We ran PBE0@PBE on orthorhombic ordered SnS0.5Se0.5 (No. 38) (remark: doubtful) and found that its calculated electronic band gap is 1.25 eV. We ran PBE+D3 on rhombohedral ordered In0.5Al1.5O3 (No. 146) (+2.4% biaxial strain in the (0001) plane, other dimensions held) and found that its calculated electronic band gap is 3.29 eV. We ran rSCAN on orthorhombic WMo2Si6 (No. 21) (+1% biaxial strain in the (010) plane) (remark: doubtful: the gap is so narrow that the bands may be crossed or inverted) and found that its calculated electronic band gap is 0.06 eV. When trigonal PtNiAl3 (No. 156) (+1% biaxial strain in the (0001) plane) is calculated with PBEsol, the calculated electronic band gap is 0.00 eV. We ran r²SCAN+D3(BJ) on trigonal GeSnS3Se (No. 156) (-3% biaxial strain in the (0001) plane) and found that its calculated electronic band gap is 0.00 eV. When monoclinic ordered Ti0.75Hf0.25O2 (No. 6) is calculated with HSE06, the calculated electronic band gap is 4.51 eV. We ran GW (G0W0@PBE) on trigonal In3P2As (No. 156) (-0.75% biaxial strain in the (0001) plane) and found that its calculated electronic band gap is 0.86 eV. When tetragonal Sr2TiSnO6 (No. 123) (on the lattice of Ba2TiSnO6) is calculated with r²SCANh, the calculated electronic band gap is 3.05 eV. When tetragonal ordered Rb0.5Li0.5Au (No. 123) (at 2 GPa) is calculated with PBEsol+D3(BJ), the calculated electronic band gap is 0.00 eV. When rhombohedral BaPbH6 (No. 166) (at 12 GPa) is calculated with PBE, the calculated electronic band gap is 0.00 eV. We ran PBEsol on monoclinic BaNi2As2 (No. 12) (+1.2% biaxial strain in the (001) plane) and found that its calculated electronic band gap is 0.00 eV. When unstrained BaNi2As2 (C2/m) is measured, the band gap is 0 eV (a metal, no gap). When rosiaite-type SrSb2O6 (-2% uniaxial strain along [0001]) is calculated with HSE06@PBE, the calculated electronic band gap is 4.65 eV. Measurements on unstrained SrSb2O6 (P-31m) find a band gap of 5.0 eV (powder, optical).